* V7Cu (Im-3m): WC theoretical E_gap 0.0 eV
* CsCl-type LiPd (Pm3̄m): MS-B86bl volume 13 A^3/atom [measured: volume 13.19 Å³/atom (diffraction)]
* tetragonal AlB₂N₂P (I4̄m2), -1.5% [110] uniaxial strain: DFT-r2SCAN volume 9 A^3/atom
* trigonal Na₃In₃SeS₅ (P31m), under 2 GPa pressure: PET-OMAD-S (machine-learned potential) (remark: without LO-TO splitting) ω_max(Γ) 282 cm-1
* tetragonal Sr₃La₂O₆ (I4/mmm): SevenNet-0 (machine-learned potential) volume 20 A^3/atom
* Mo2ZrS3Te3 (P3m1): r²SCAN+rVV10 bulk elastic modulus 40 GPa
* tetragonal MgSe (P4₂/mnm), +0.8% (100) biaxial strain: GAM lowest zone-center optical phonon frequency (negative if imaginary) 60.64 cm-1, direction-averaged optical dielectric constant 4.348, isotropically averaged refractive index n(λ → ∞) 2.085 [measured: unstrained MgSe (rock salt, Fm-3m): refractive index 2.44 (at 589 nm); unstrained MgSe (rock-salt, Fm-3m): electronic permittivity 5.95]
* trigonal Cd₄Sn₂SeTe₅ (P3m1): DFT-PBEsol volume 27 A^3/atom
* r-BN, under 4 GPa pressure: DFT (LDA) volume 8 A^3/atom [measured: BN (F-43m) at ambient pressure: volume 5.91 Å³/atom (diffraction)]
* rhombohedral MoF₃ (R3̄c): DFT-r2SCAN (remark: not the ground state) maximum spin magnetic moment on a single atom 2.020 μ_B [measured: ordered moment 3 μB (rhombohedral VF3 type, for Mo, approximate, neutron diffraction)]
* cubic MnZn₁₂ (Im3̄): DFT-r2SCAN (remark: doubtful; without LO-TO splitting) ω_max(Γ) 235 cm-1
* orthorhombic MgCd₂Zn₂Se₅ (Imm2): DFT-r2SCAN (remark: without LO-TO splitting) ω_max(Γ) 321 cm-1
* monoclinic Cd₆TeS₅ (Cm): PET-OMat-S+D3(BJ) (machine-learned potential) volume 26 A^3/atom
* rhombohedral CsPbCl₃ (R3̄c): DD-RSH-CAM theoretical minimum direct band gap 3.946 eV
* rhombohedral CsGeH₃ (R3m): RPA@r²SCAN (remark: doubtful: it includes the strain energy of another functional's geometry) E_f -0.2 eV/atom
* tetragonal CaCoMnGe₂ (I4̄m2), +1.5% (001) biaxial strain: DFT-r2SCAN net magnetization 1.0 Bohr magnetons per atom